{"compound": "Pt3S4Tl2", "space_group": "P2/m, #10", "method": "HSE06 hybrid DFT", "calculated band gap [eV]": 0.81}
{"compound": "AgF5LuNa", "space_group": "Pmc21, #26", "method": "HSE06 hybrid DFT", "calculated band gap [eV]": 4.80}
{"compound": "KNi4Se4", "space_group": "Cmmm, #65", "method": "r2SCAN+rVV10", "calculated band gap [eV]": 0.00}
{"compound": "AgBiOS", "space_group": "P4/nmm, #129", "method": "HSE06 hybrid DFT", "calculated band gap [eV]": 1.40, "lab value": "band gap 1.5 eV (tetragonal ZrSiCuAs type, powder, diffuse reflectance UV-Vis)"}
{"compound": "layered Cs3I9Sb2", "method": "DFT (PBE)", "calculated band gap [eV]": 1.58, "lab value": "band gap 2.05 eV (layered perovskite)"}
{"compound": "Ba2P2Zn", "space_group": "Ibam, #72", "method": "DD-RSH-CAM with spin-orbit coupling", "calculated band gap [eV]": 1.31}
{"compound": "CoF5Rb", "space_group": "P4/m, #83", "method": "r2SCAN+U", "calculated band gap [eV]": 1.38}
{"compound": "BiB2O3F3", "space_group": "P1", "method": "HSE06 with spin-orbit coupling", "calculated band gap [eV]": 5.00}
{"compound": "NaLa(CO3)2", "space_group": "Pmc21", "method": "HSE06 hybrid DFT", "calculated band gap [eV]": 6.59}
{"compound": "I2OSr2", "space_group": "Ibam, #72", "method": "HSE06 hybrid DFT", "calculated band gap [eV]": 4.42}
{"compound": "Li3NbO4", "space_group": "I-43m, #217", "method": "HSE06 hybrid DFT", "calculated band gap [eV]": 5.65}
{"compound": "Br4GaLi", "space_group": "P21/c, #14", "method": "HSE06+D3", "calculated band gap [eV]": 4.73}